CdPb2I6 (P-31m), -2.25% biaxial strain in the (0001) plane, other dimensions held by PET-OMAD-S+D3(BJ) (machine-learned potential) (remark: without LO-TO splitting) -> ω_max(Γ) 132 1/cm
IrLiS2 (P3m1) by GGA-PBEsol (remark: without LO-TO splitting) -> ω_max(Γ) 424 1/cm
AlGa2HgBa (I-4m2) by HSE06 hybrid DFT (remark: without LO-TO splitting) -> ω_max(Γ) 226 1/cm
TaTiNbAu (P4mm), on the lattice of HfTiNbAu by PET-OMat-S (machine-learned potential) (remark: without LO-TO splitting) -> ω_max(Γ) 227 1/cm
HfFe4Si3 (P4/mmm), -1% biaxial strain in the (001) plane by MACE-MPA-0 (machine-learned potential) (remark: without LO-TO splitting) -> ω_max(Γ) 340 1/cm
SiC (P3m1) by PET-OMAD-S (machine-learned potential) (remark: without LO-TO splitting) -> ω_max(Γ) 911 1/cm [experimental value: SiC (3-layer polytype, F-43m): highest zone-centre phonon = 795 cm⁻¹ (Raman)]
MgRbSbI6 (P312) by GGA-PBEsol (remark: without LO-TO splitting) -> ω_max(Γ) 218 1/cm
BiCuS2 (Pnma) by GGA-PBEsol (remark: without LO-TO splitting) -> ω_max(Γ) 324 1/cm
alpha′-InAg3, +1% uniaxial strain along [111] by HISS (remark: doubtful: the k-mesh, or the interpolation on it, may be too coarse; without LO-TO splitting) -> ω_max(Γ) 146 1/cm
BiLi2RbBr3Cl3 (P1), -1% biaxial strain in the (100) plane by GGA-PBEsol (remark: without LO-TO splitting) -> ω_max(Γ) 287 1/cm
MoZr4 (I4/m) by PET-OMAD-S (machine-learned potential) (remark: without LO-TO splitting) -> ω_max(Γ) 188 1/cm
Ba3Be2As4 (C2/m) by r2SCAN meta-GGA (remark: without LO-TO splitting) -> ω_max(Γ) 440 1/cm